compound  symmetry  theory  computed direct gap Eg,dir [eV]  experimental value
MgZn2O3  Imm2  HSE06@PBE  3.272  MgZn2O3 (alloy, P63mc): band gap = 3.99 eV (film, optical transmission)
ScSbO4  I41/amd, No. 141  GGA-PBEsol  2.133  -